PBE predicts that B6As in R-3m has a calculated largest gap near EF of 2.649 eV and a calculated energy separation between the highest filled and lowest empty states of 2.649 eV. Experiment gives it a band gap of 3.37 eV (294 K, photoluminescence).

PBE+D3(BJ) predicts that BaCO3 in C2/m has a calculated largest gap near EF of 4.360 eV and a calculated energy separation between the highest filled and lowest empty states of 4.360 eV.

PBEsol+D3 gives Sb substituting for Ge (4-fold site) in Ge2SiN4 in R3m (1 in 8) a calculated largest gap near EF of 1.628 eV and a calculated energy separation between the highest filled and lowest empty states of 0.000 eV.

LDA gives Y₃ScIn₂N₆ in Pmmm a calculated largest gap near EF of 0.331 eV and a calculated energy separation between the highest filled and lowest empty states of 0.331 eV.

LDA predicts that As substituting for P (site 3 of 3) in Ga₃P₃H₂ in R3m (1 in 12) has a calculated largest gap near EF of 1.315 eV and a calculated energy separation between the highest filled and lowest empty states of 1.315 eV.

PBEsol predicts that Al substituting for Mg (site 1 of 2) in Mg₂SnSiO₆ in R3 (1 in 8) has a calculated largest gap near EF of 3.113 eV and a calculated energy separation between the highest filled and lowest empty states of 0.000 eV.

r²SCAN predicts that Sn2S3Se in P3m1 has a calculated largest gap near EF of 0.889 eV and a calculated energy separation between the highest filled and lowest empty states of 0.889 eV.

HSE06 gives ZnGa₂Se₄ in I4̄ (under +3% of biaxial strain in the (001) plane) a calculated largest gap near EF of 2.262 eV and a calculated energy separation between the highest filled and lowest empty states of 2.262 eV. Experiment gives unstrained ZnGa2Se4 (defect chalcopyrite, I-4) a band gap of 2.2 eV (298 K, approximate).